Compound & Space group & Functional & Result & experiment \\
\hline
monoclinic NbLuS4 & P2/c & GGA-PBEsol & K0 80 GPa & - \\
InCl & Cmcm & LDA & atomic volume 26 Å^3/atom & InCl (P213): volume = 29.56 Å³/atom (diffraction) \\
tetragonal TiRuHfSi2 & I-4m2 & r²SCAN & K0 179 GPa & - \\
Ti3Ge & I4/mmm & HSE & atomic volume 16 Å^3/atom & - \\